Computed values

We ran r2SCAN on K₂MnS₂ (space group #72) (+1.5% uniaxial deformation along [100], cell otherwise fixed) and found that its mean distance to the nearest neighbour is 2.741 Å, its shortest distance from S to its first shell of neighbours is 2.446 Å and its longest distance from S to its first shell of neighbours is 2.446 Å.

We ran LDA on Nb₃Ir (space group #223) ((111) plane strained biaxially by +1.2%) and found that its density of states within about 0.2 eV of the Fermi level is 0.700 states/eV per atom.

We ran PBEsol on Cr₃In (space group #223) (remark: doubtful: the cell is unstable against strain in DFT) and found that its longitudinal speed of sound in a polycrystal is 5.747 km/s, its transverse speed of sound in a polycrystal is 2.523 km/s and its elastic Debye temperature is 358.6 K.

We ran PET-MAD-S 1.6 (machine-learned potential) on ScAuSn (space group #194) and found that its bulk modulus is 82 GPa.

When yttrium hexaboride (space group #221) is calculated with PBEsol, the elastic Debye temperature is 731.3 K. Measurements on YB6 (Pm-3m) find a Debye temperature of 706 K (CaB6-type cubic, single crystal, calorimetric, low-temperature specific heat).

We ran HISS on CoCu₃ (space group #63) (AFM ↑↓↑↓) and found that its net magnetic moment is 0.00 μB/atom.

When Ga₂B₂P₃Sb (space group #160) ((0001) plane strained biaxially by +3%) is calculated with MACE-MPA-0 (machine-learned potential), the volume is 18.7 Å³/atom.

When Mg₂BiSbO₆ (space group #148) is calculated with MACE-MPA-0 (machine-learned potential), the elastic constant C44 is 62.72 GPa, the Poisson's ratio (Hill average) is 0.289, the longitudinal speed of sound in a polycrystal is 6.162 km/s, the transverse speed of sound in a polycrystal is 3.358 km/s and the elastic Debye temperature is 474.3 K.

When FePtPd₂ (space group #156) (spin arrangement: tetrahedral) is calculated with PBEsol, the net magnetic moment is 0.00 μB/atom.

We ran EAM (force field) on CoPt3Pd4 (space group C2/m) and found that its bulk modulus is 259 GPa.

When La₃CuSiS₇ (space group #173) is calculated with PBEsol, the hole mass (harmonic mean over directions) is 1.160 m_e.

When Sc₃FeSn (space group #221) is calculated with PBEsol, the lattice constant a is 4.730 Å, the density is 4.856 g/cm³ and the mean distance to the nearest neighbour is 2.561 Å.